With HSE06@PBE, we obtain for a freestanding sheet of WSeTe a theoretical VBM–CBM gap of 1.65 eV.
Calculations on rock-salt YbSe with HSE06 (remark: 4f levels left out) yield a theoretical VBM–CBM gap of 2.62 eV. Measurements on YbSe (Fm-3m) find a band gap of 1.45 eV (upper end of a quoted experimental range).
With WC, we obtain for B2 NiAl (-0.8% uniaxial strain along [001]) a theoretical VBM–CBM gap of 0.00 eV. Experiment gives unstrained NiAl (CsCl structure, Pm-3m) a band gap of 0 eV (metallic, no gap).
With r2SCAN, we obtain for MnP-type NiSi (Pnma) (-1.5% biaxial strain in the (001) plane, other dimensions held) a theoretical VBM–CBM gap of 0.00 eV. When unstrained NiSi (Pnma) is measured, the band gap is 0 eV (metallic, no gap).
With HSEsol, we obtain for tantalum arsenide (TaAs) (P63mc) a theoretical VBM–CBM gap of 0.00 eV.
Calculations on W4SSe7 (Pm) (+2.4% shear strain between [010] and [001]) with HSE06@PBE yield a theoretical VBM–CBM gap of 1.26 eV.
Calculations on intermetallic FeCoNi2 (Pmmm) (-1% biaxial strain in the (001) plane) with LDA yield a theoretical VBM–CBM gap of 0.00 eV.
With WC, we obtain for indium aluminum oxide (InAl3O6) (Cm) (-0.75% biaxial strain in the (100) plane) a theoretical VBM–CBM gap of 3.14 eV.
With LDA+U, we obtain for barium tin oxide (BaSnO3) (I4/m) a theoretical VBM–CBM gap of 1.43 eV. In experiments on BaSnO3 (perovskite, Pm-3m), the band gap is 3.1 eV.
With r2SCAN, we obtain for titanium bismuth aluminum oxide (TiBiAl2O6) (P4/mmm) a theoretical VBM–CBM gap of 0.00 eV.
With r2SCAN, we obtain for Mg3WS6 (Fm-3m) a theoretical VBM–CBM gap of 0.00 eV.
Calculations on In2TeS (R-3m) with r2SCAN+rVV10 yield a theoretical VBM–CBM gap of 0.00 eV.